Computed values

compound, space group, method, calculated electronic band gap [eV], experiment
I2Sb2SiTa4, "C2/m, monoclinic", DFT-HSE06, 0.00, -
Cd2GeP4Si, "I-4, tetragonal", DFT-HSE06, 2.08, -
AuCs2F6In, "Fm-3m, cubic", DFT-HSE06, 2.49, -
BrCuHgSe, "Pmma, orthorhombic", DFT-PBE, 0.50, -
Cs2Pt3Se4, "R-3m, rhombohedral", DD-r²SCANH with spin-orbit coupling, 2.74, -
Bi2CdO2Se2, "P42/nmc, tetragonal", DFT-HSE06, 1.83, -
SrLaFe2O6, P321, r²SCAN+U, 0.00, -
Al2C2Zn, "R-3m, rhombohedral", DFT-r2SCAN, 0.70, -
Cu2Ir3MnPt2, "P4/mmm, tetragonal", DFT-r2SCAN, 0.00, -
TiNi8, I4/mmm, DFT-r2SCAN, 0.00, -
Nb3Os5Si4, "Pm, monoclinic", DFT-PBE, 0.00, -
K2SO3, P-3m1, DFT-HSE06, 6.37, -
NaLaO2, R-3m, DFT-HSE06, 5.46, -
AgCsO, "I4/mmm, tetragonal", DFT-PBE, 1.46, -
BiInS3, Pnma, DFT-PBE, 1.58, "BiInS3 (Pnma): band gap = 1.3 eV (film, 500 nm, optical absorption)"
SrCaI4, P2/m, DFT-HSE06, 4.51, -